Task: estimate the DFT-r2SCAN result for Nb₄Ta₃ZrN₈ [P3m1] (at 12 GPa).
Answer: computed E_gap 0.00 eV

Q: What does DFT-PBE give for Ga₆NP₅ [C222]?
A: The computed E_gap is 0.75 eV.

Q: What does DFT-r2SCAN give for GaTi₂SeS₂ [C2]?
A: The computed E_gap is 0.00 eV.

Q: What does AM05 give for zinc-blende ZnS [F4̄3m]?
A: The computed E_gap is 2.12 eV.
Measurements on it find a band gap of 3.6 eV (sphalerite).

Task: estimate the revPBE result for HfTi₃CP₃ [R3m].
Answer: computed E_gap 0.00 eV

Task: estimate the PBE+D3(BJ) result for 3C-SiC [F-43m].
Answer: computed E_gap 1.36 eV
Experiment gives SiC (F-43m) a band gap of 2.2 eV (β (cubic, diamond-type)).

Q: What does DFT-PBE give for TiNi3Al2 [P-3m1]?
A: The computed E_gap is 0.00 eV.

Task: estimate the HSE06@PBE result for GeSi₅N₈ [R3̄m] (at 9 GPa).
Answer: computed E_gap 3.85 eV

Q: What does HSE06@PBE give for HfO₂ [Pca2₁] (-2% uniaxial strain along [100])?
A: The computed E_gap is 6.25 eV.
Experimentally, unstrained HfO2 (phase not stated) has a band gap of 5.5 eV (bulk).

Q: What does DFT (LDA) give for TiHfO₄ [P4/mmm]?
A: The computed E_gap is 1.34 eV.
As measured, TiHfO4 (orthorhombic, Pbcn) has an optical gap of 3.42 eV (nanostructure, nanocrystalline sputtered film, allowed indirect transition, optical transmission).

Task: estimate the HSE06@PBE result for zinc-blende AlSb.
Answer: computed E_gap 1.73 eV
Measurements on it find a band gap of 1.58 eV (zincblende, 300 K).

Task: estimate the HSE03 result for ZnMgO₂ [P3m1] (+2% uniaxial strain along [0001]).
Answer: computed E_gap 3.01 eV
Experimentally, ZnMgO2 (alloy, P63mc) has a band gap of 4.5 eV (film).